DFT results

Task: estimate the PBE result for GeC (space group R-3m, No. 166) (lattice parameters set to SiC values).
Answer: lowest optical-branch frequency at the BZ center (negative for an imaginary mode) 129.5 1/cm

Q: What does HSEsol give for RuO4 (space group C2/c, No. 15) (-1.5% (100) biaxial strain)?
A: The calculated band gap is 3.44 eV.

Q: What does PET-OMAD-S (machine-learned potential) give for IrCu2Al3 (space group Cmmm) (+3.6% biaxial strain in the (001) plane)?
A: The ΔE vs. the undeformed cell is 16.04 meV/atom and the half-trace of the in-plane stress tensor (compression negative) is 5.589 GPa.

Task: estimate the GFN1-xTB (tight binding) result for PbMo6Se4S4 (space group P-1, No. 2) (-0.5% (001) biaxial strain).
Answer: ΔE vs. the undeformed cell 0.312 meV/atom and half-trace of the in-plane stress tensor (compression negative) -0.409 GPa

Q: What does SevenNet-l3i5+D3(BJ) (machine-learned potential) give for ScInGa2O6 (space group R3) (remark: without LO-TO splitting)?
A: The maximum zone-center phonon frequency (no LO-TO splitting) is 625 1/cm.

Task: estimate the RPBE result for Ti3HfSi4 (space group P2_1/m, No. 11).
Answer: density of states N(E) averaged over approximately EF ± 0.4 eV 0.401 states/eV per atom

Task: estimate the MACE-MPA-0+D3(BJ) (machine-learned potential) result for AlGaSeS (space group P3m1, No. 156).
Answer: modulus of rigidity (Hill average) 22.24 GPa, Young's modulus (Voigt–Reuss–Hill average) 54.61 GPa, elastic stiffness constant C11 101.6 GPa, elastic stiffness constant C12 32.96 GPa, elastic stiffness constant C13 11.80 GPa and elastic stiffness constant C33 34.55 GPa

Q: What does PBEsol give for Hf2ZrGeO8 (space group C222)?
A: The V/N is 13.1 Å^3/atom.

Task: estimate the PBEsol result for 27R-SiC (+0.5% (0001) biaxial strain).
Answer: V/N 10.4 Å^3/atom
As measured, unstrained SiC (27-layer polytype, R3m) has a volume of 10.34 Å³/atom (diffraction).

Q: What does EAM (force field) give for MoPt2 (space group Immm) (+4.5% shear strain between [001] and [010])?
A: The ΔE vs. the undeformed cell is 5.186 meV/atom and the shear stress is 2.418 GPa.

Q: What does r2SCAN give for NiSi2 (space group Fm-3m) (at 1.5 GPa)?
A: The density of states N(E) averaged over approximately EF ± 0.2 eV is 0.270 states/eV per atom and the average band velocity magnitude at EF is 6.628 10⁵ m/s.

Task: estimate the PBE0@PBE result for Al2GaPAs2 (space group I-4m2, No. 119) (+3% (001) biaxial strain).
Answer: calculated band gap 2.20 eV

Task: estimate the rev-vdW-DF2 result for Ge2Ni2O5 (space group P-3m1, No. 164).
Answer: formation energy -0.87 eV/atom

Q: What does PBE give for TiHfPb2O6 (space group Fm-3m, No. 225) (+2% (001) biaxial strain) (remark: doubtful)?
A: The electron effective mass m* is 0.26 m0.

Task: estimate the revPBE result for Fe2IrPd (space group P4/mmm) (-1.6% biaxial strain in the (001) plane).
Answer: magnetization M 0.00 μB per atom

Task: estimate the PBEsol result for a sheet of MgI2 (-1.6% uniaxial strain in its plane, at right angles to a shortest lattice vector) (remark: without LO-TO splitting).
Answer: maximum zone-center phonon frequency (no LO-TO splitting) 295 1/cm

Task: estimate the PET-OMAD-S (machine-learned potential) result for Zn2PI (space group P-6m2, No. 187) (remark: without LO-TO splitting).
Answer: maximum zone-center phonon frequency (no LO-TO splitting) 235 1/cm

Task: estimate the WC result for Al8CuNi6Pt (space group Pmmm, No. 47).
Answer: density of states N(E) averaged over approximately EF ± 0.4 eV 0.348 states/eV per atom

Q: What does rigid-ion Morse (force field) give for MgZn5O6 (space group Cm) (+1.2% uniaxial strain along [100])?
A: The ΔE vs. the undeformed cell is 0.531 meV/atom and the σ_uniaxial (tensile > 0) is 1.221 GPa.

Task: estimate the PW91 result for ZrHfCN (space group R3m, No. 160) (remark: doubtful: it includes the strain energy of another functional's geometry).
Answer: formation energy -1.40 eV/atom

Q: What does PBE give for Al4HfZrC5 (space group R3m) (-1.6% biaxial strain in the (0001) plane)?
A: The density of states N(E) averaged over approximately EF ± 0.4 eV is 0.155 states/eV per atom, the ΔE vs. the undeformed cell is 9.183 meV/atom and the half-trace of the in-plane stress tensor (compression negative) is -7.894 GPa.

Task: estimate the MACE-MPA-0+D3(BJ) (machine-learned potential) result for In6P3As2Sb (space group P1, No. 1).
Answer: modulus of rigidity (Hill average) 22.88 GPa, Young's modulus (Voigt–Reuss–Hill average) 61.08 GPa, Poisson's ratio from the Hill-averaged bulk and shear moduli 0.335, calculated Vickers hardness (empirical relation) 3.455 GPa, longitudinal wave velocity of the polycrystalline aggregate 4.208 km/s and transverse acoustic velocity vT in polycrystalline form 2.098 km/s

Q: What does HSE06@PBE give for B1 CsI (-3% (001) biaxial strain)?
A: The calculated minimum direct band gap is 5.019 eV.
When unstrained CsI (Pm-3m) is measured, the band gap is 6.2 eV.

Q: What does HSE06@PBE give for a two-dimensional structure of CdI2?
A: The calculated minimum direct band gap is 3.610 eV.

Task: estimate the r2SCAN result for SnHf2Sr3O9 (space group P4/mmm, No. 123) (sheared by +1.8% between the [110] and [001] axes).
Answer: electron effective mass m* 0.43 m0

Task: estimate the MACE-MPA-0 (machine-learned potential) result for Zn4TaSrSb4 (space group P2/m, No. 10).
Answer: modulus of rigidity (Hill average) 18.35 GPa, Young's modulus (Voigt–Reuss–Hill average) 50.09 GPa, Poisson's ratio from the Hill-averaged bulk and shear moduli 0.365, longitudinal wave velocity of the polycrystalline aggregate 3.427 km/s, transverse acoustic velocity vT in polycrystalline form 1.582 km/s and Debye temperature from elastic constants 186.5 K

Q: What does PBE give for elpasolite BiNaCs2F6 (space group Fm-3m, No. 225)?
A: The V/N is 20.4 Å^3/atom.
When it is measured, the volume is 19.40 Å³/atom (diffraction).

Task: estimate the LDA result for NiBrCl (space group Cc).
Answer: V/N 20.6 Å^3/atom

Task: estimate the HSE06@PBE result for a two-dimensional structure of SnSb2Te4.
Answer: ionisation energy 4.70 eV

Task: estimate the MACE-MPA-0 (machine-learned potential) result for Cd5MgS3Se3 (space group Pm, No. 6).
Answer: modulus of rigidity (Hill average) 14.30 GPa, Young's modulus (Voigt–Reuss–Hill average) 38.81 GPa, Poisson's ratio from the Hill-averaged bulk and shear moduli 0.357, longitudinal wave velocity of the polycrystalline aggregate 3.743 km/s, transverse acoustic velocity vT in polycrystalline form 1.764 km/s and Debye temperature from elastic constants 195.4 K

Q: What does MACE-MPA-0+D3(BJ) (machine-learned potential) give for MgLu2S4 (space group I-42d)?
A: The formation energy is -1.98 eV/atom.

Q: What does PBE give for Al10MoW (space group P312, No. 149) (+1% uniaxial deformation along [11-20])?
A: The calculated band gap is 0.00 eV.